Compound, Space group, System, Method, Volume [Å³/atom], experiment
rhombohedral Ga2Al3P3As2, "R3m, rhombohedral", +0.5% equibiaxial strain in (0001), MACE-MPA-0 (machine-learned potential), 22, -
monoclinic CaLaPdZn2, "C2, monoclinic", -, HSE06 hybrid DFT, 23, -
SrLaAgSeTe2, Cmcm, -, r²SCAN+SOC, 31, -
hexagonal Pd2CdZn6, "P-62m, hexagonal", -, r²SCAN+SOC, 15, -
Ti4NbVSi4, P4/m, -, DFT (PBEsol), 15, -
triclinic MgHgSn2As3P, "P1, triclinic", +1.5% equibiaxial strain in (001), r2SCAN meta-GGA, 28, -
orthorhombic CuGe2Sb3, "Imm2, orthorhombic", -, DFT-LDA, 27, -
KNaLi2Be4P4, C2/m, -, LC-ωPBE, 16, -
VPd2, Immm, -1.6% uniaxial strain along [001], mBEEF, 14, unstrained VPd2 (Immm): volume 14.18 Å³/atom (diffraction)
orthorhombic In4AlP4Bi, "Imm2, orthorhombic", -, GFN1-xTB (tight binding), 28, -
trigonal HfMo4Se10, "P-3m1, trigonal", -, rVV10, 22, -
tetragonal BSi2P, "I-42d, tetragonal", 8 GPa, HSE06 hybrid DFT, 14, -
triclinic Sc4Te7Se, "P1, triclinic", -, PET-OMat-S (machine-learned potential), 30, -
monoclinic Ca2AgAuO4, "C2/m, monoclinic", -, MS0, 14, -
rhombohedral RbAuH2, "R-3m, rhombohedral", -, r²SCAN+D3(BJ), 24, -
monoclinic InScO2, "C2/m, monoclinic", -, r2SCAN meta-GGA, 15, -
CdZn3W4O16, P2, +2% biaxial strain in the (100) plane, r2SCAN meta-GGA, 12, -
tetragonal Ti4CoP, "I422, tetragonal", -, HISS, 14, -
trigonal CdZn7S7Se, "P3m1, trigonal", -, DFT (PBEsol), 20, -
L12 TaCo3, -, -, r2SCAN meta-GGA, 12, volume 12.36 Å³/atom (diffraction)
Mg2Zn3Al, R-3m, +0.8% biaxial strain in the (0001) plane, r2SCAN meta-GGA, 17, -
AlB2-type tungsten diboride, -, -, OFR2, 9, volume 8.03 Å³/atom (diffraction)
monoclinic BaSrSc2Se6, "Cm, monoclinic", -, MACE-MPA-0+D3(BJ) (machine-learned potential), 28, -
orthorhombic KRb3Pd2H4, "Amm2, orthorhombic", uniaxial [010] strain of -1.6%, r2SCAN meta-GGA, 23, -